Simulation summary

## CsCl-type InLa in Pm-3m
DFT (LDA) results
cell volume per atom: 29 Å³/atom

## Cs6OTe2 in P-3m1
DFT-PBEsol results
shear modulus (VRH average): 7.56 GPa
VRH Young's modulus: 19.31 GPa
elastic stiffness c11: 28.05 GPa
elastic stiffness c12: 8.45 GPa
elastic stiffness c13: 8.48 GPa
elastic stiffness c33: 22.96 GPa

## FrLuS2 in P63/mmc
WC results
calculated Eg^dir: 2.138 eV

## HfAu2Cu in P4/mmm
mBEEF results
density of states within about 0.2 eV of the Fermi energy: 0.653 states/eV per atom
mean Fermi velocity ⟨vF⟩: 4.809 10⁵ m/s

## CrB-type tungsten monoboride
r2SCAN+SOC results
cell volume per atom: 10 Å³/atom
measured: WB (I41/amd): volume 10.27 Å³/atom (diffraction)

## Ti4WRu3 in P4/mmm
DFT-HSE06 results
cell volume per atom: 15 Å³/atom

## Sc2CS in I-42d
DFT-r2SCAN results
calculated Eg^dir: 1.467 eV

## Mo2AsP in Pmc21
DFT-PBEsol results
ΘD (elastic): 480.5 K

## CdHg4S3Te2 in Cm
optB88-vdW results
cell volume per atom: 30 Å³/atom

## Sc3InO4Cl2Br2 in Fmm2
MACE-MPA-0+D3(BJ) (machine-learned potential) results
E_form: -2.7 eV/atom

## Lu3YO in Pm-3m, under an applied pressure of 0.5 GPa
AM05 results
density of states within about 0.2 eV of the Fermi energy: 1.147 states/eV per atom

## SnTaAsO6 in P312
DFT-PBEsol results
cell volume per atom: 12 Å³/atom

## Cd2Mg2S3Se in R3m
DFT-r2SCAN results
lowest zone-centre optic mode frequency (negative when imaginary): 36.10 cm^-1
relative permittivity εr (electronic contribution, averaged over directions): 4.671
mean long-wavelength refractive index: 2.161
birefringence Δn (ne − no): -0.017

## Ag2InGaS4 in I-4
DFT-HSE06 results
cell volume per atom: 23 Å³/atom

## yttrium hypocarbide electride
DFT-PBEsol results
cell volume per atom: 22 Å³/atom
measured: volume 22.71 Å³/atom (diffraction)

## tellurium disulfide (TeS2) in C2, shear strain of +4.5% between the [001] and [010] directions
HSE06+D3 results
calculated Eg^dir: 2.736 eV
strain energy per atom: 2.780 meV/atom
τ: 0.663 GPa

## Ca3NBi in P63/mmc
r2SCAN+rVV10 results
cell volume per atom: 25 Å³/atom
measured: Ca3NBi (Pm-3m): volume 23.36 Å³/atom (diffraction)

## Ca2NbO4 in I4/mmm
DFT-r2SCAN results
density: 4.174 g/cm³
average nearest-neighbor distance ⟨dNN⟩: 2.060 angstrom
a-axis length: 3.970 angstrom
unit cell dimension c: 11.97 angstrom
average nearest-neighbor distance at the 9-coordinate Ca site: 2.674 angstrom

## AgCuF6 in R-3, +2.4% (11-20) biaxial strain
DFT-PBEsol results
net spin moment: 0.0 μB per atom

## Hf3TiZn4 in Im-3m
DFT (LDA) results
remark: doubtful: it includes the strain energy of another functional's geometry
E_form: -0.2 eV/atom

## Sn2ClF5 in I4mm, lattice fixed to that of Pb2ClF5
DFT-PBEsol results
remark: without LO-TO splitting
highest optical phonon frequency at Γ: 496 cm^-1

## wurtzite cadmium(II) telluride in P63mc, under an applied pressure of 4 GPa
DFT-r2SCAN results
remark: doubtful: two programs disagree under PBEsol
average lattice thermal conductivity at 300 K: 2.338 W/(m K)
κph(300 K) perpendicular to the c axis: 2.162 W/(m K)
κL along the c axis at 300 K: 2.689 W/(m K)
average lattice thermal conductivity of the isotopically pure crystal at 300 K: 2.358 W/(m K)
measured: CdTe (F-43m) at ambient pressure: thermal conductivity 7.5 W/(m K) (300 K), thermal conductivity 0.06 W/(cm K) (300 K)

## Nb5V in Cmmm
DFT-PBEsol results
lowest zone-centre optic mode frequency (negative when imaginary): 119.3 cm^-1

## TiMoRuPt in Ama2
DFT-PBEsol results
E_form: -0.3 eV/atom